First-principles data

When HfScNO$_{2}$ (space group I2$_{1}$2$_{1}$2$_{1}$, orthorhombic) is calculated with r²SCAN, the cell volume per atom is 12.2 A^3/atom.
When W6B3C (space group Amm2) is calculated with rVV10, the cell volume per atom is 11.9 A^3/atom.
We ran MACE-MPA-0 (machine-learned potential) on In4NAs3 (space group P3m1) (at 6 GPa) and found that its cell volume per atom is 23.8 A^3/atom.
When ordered KBr$_{0.2}$I$_{0.8}$ (space group I4/mmm, tetragonal) is calculated with PBEsol+D3(BJ), the cell volume per atom is 38.6 A^3/atom.
In the lab, Cu3N (Pm-3m) shows a volume of 13.87 Å³/atom (diffraction). When Cu3N (space group P6322) is calculated with MACE-MPA-0 (machine-learned potential), the cell volume per atom is 11.1 A^3/atom.
When Pb$_{2}$MgS$_{2}$Se (space group I4/mmm, tetragonal) is calculated with PET-OMAD-S (machine-learned potential), the cell volume per atom is 24.1 A^3/atom.
We ran PBEsol on NiLaCa$_{2}$Sr (space group P4/mmm, tetragonal) and found that its cell volume per atom is 34.7 A^3/atom.
When As$_{3}$AlN$_{4}$ (space group R3m, rhombohedral) is calculated with optPBE-vdW, the cell volume per atom is 16.0 A^3/atom.
When CaMg2Ag4 (space group I4/mmm) is calculated with r²SCAN, the cell volume per atom is 20.3 A^3/atom.
When Ti$_{3}$Sr$_{4}$O$_{10}$ (space group I4/mmm, tetragonal) (+0.5% isotropic strain within the (001) plane) is calculated with PET-OMAD-S (machine-learned potential), the cell volume per atom is 12.5 A^3/atom.
When CuW$_{2}$ (space group Fmmm, orthorhombic) is calculated with EAM (force field) (remark: doubtful: it relaxed to a cell whose proportions differ from the given one's by over 8%), the cell volume per atom is 15.3 A^3/atom.
When HgZnBeTe$_{3}$ (space group Cc, monoclinic) is calculated with r²SCAN, the cell volume per atom is 28.3 A^3/atom.
Experiment gives Li2IrGa (Fm-3m) a volume of 13.77 Å³/atom (diffraction). When Li2IrGa (space group F-43m) is calculated with r²SCAN, the cell volume per atom is 13.1 A^3/atom.
Measurements on Ba2Mg3Al (P63/mmc) find a volume of 29.41 Å³/atom (293 K, diffraction). When Ba2Mg3Al (space group R-3m) is calculated with PBEsol, the cell volume per atom is 30.2 A^3/atom.
We ran HSE06 on Ta$_{2}$ZrC (space group P6$_{3}$/mmc, hexagonal) and found that its cell volume per atom is 16.1 A^3/atom.
In the lab, unstrained CdS (F-43m) shows a volume of 24.81 Å³/atom (diffraction). When zinc-blende cadmium monosulfide (space group F$\bar{4}$3m, cubic) (-1.5% uniaxial deformation along [111]) is calculated with Stillinger-Weber (force field), the cell volume per atom is 24.6 A^3/atom.
We ran r2SCAN-L on Pt$_{3}$S$_{2}$ (space group R32, rhombohedral) and found that its cell volume per atom is 17.5 A^3/atom.
When Ti$_{2}$Nb$_{2}$C$_{3}$ (space group R3m, rhombohedral) is calculated with r²SCAN, the cell volume per atom is 12.0 A^3/atom.
We ran PBEsol on Al$_{2}$Ni$_{3}$Ca (space group P6/mmm, hexagonal) and found that its cell volume per atom is 14.7 A^3/atom.
When LaSb$_{2}$O$_{4}$Cl (space group P4/mmm, tetragonal) is calculated with PET-OMat-S+D3(BJ) (machine-learned potential), the cell volume per atom is 16.5 A^3/atom.
When TiSiC$_{2}$ (space group Pmc2$_{1}$, orthorhombic) is calculated with PBEsol (remark: doubtful: it relaxed to a cell whose proportions differ from the given one's by over 8%), the cell volume per atom is 11.0 A^3/atom.
When Ga$_{5}$InAs$_{6}$ (space group P3m1, trigonal) is calculated with r²SCAN, the cell volume per atom is 23.7 A^3/atom.
When ZnPdLaGe$_{2}$ (space group I$\bar{4}$m2, tetragonal) (+2% isotropic strain within the (110) plane) is calculated with PBEsol, the cell volume per atom is 19.2 A^3/atom.
We ran rVV10 on AsN$_{2}$F$_{5}$ (space group Immm, orthorhombic) and found that its cell volume per atom is 15.7 A^3/atom.
When AgCu2SbTe4 (space group I-42m) is calculated with r²SCAN, the cell volume per atom is 29.5 A^3/atom.
When BiAsSe$_{3}$ (space group R3m, rhombohedral) (at 3 GPa) is calculated with BLYP+D3(BJ), the cell volume per atom is 24.4 A^3/atom.
We ran HSE06 on AuAgCuNa$_{3}$C$_{6}$ (space group Cm, monoclinic) and found that its cell volume per atom is 18.5 A^3/atom.
When ordered ZrSi$_{0.5}$Ge$_{0.5}$O$_{4}$ (space group I$\bar{4}$m2, tetragonal) (-1% isotropic strain within the (110) plane) is calculated with SevenNet-l3i5 (machine-learned potential), the cell volume per atom is 11.7 A^3/atom.
We ran optB86b-vdW on Y3SbTe2 (space group P-3m1) and found that its cell volume per atom is 28.9 A^3/atom.
We ran r²SCAN on MgLiRbTe$_{2}$ (space group I$\bar{4}$m2, tetragonal) and found that its cell volume per atom is 32.3 A^3/atom.
We ran r2SCAN+SOC on ordered PbS$_{0.75}$Te$_{0.25}$ (space group R3m, rhombohedral) (remark: doubtful: it relaxed to a cell whose proportions differ from the given one's by over 8%) and found that its cell volume per atom is 31.5 A^3/atom.
When Sn$_{2}$AgCuSc$_{2}$S$_{6}$ (space group Cm, monoclinic) is calculated with PET-OMAD-S (machine-learned potential), the cell volume per atom is 20.3 A^3/atom.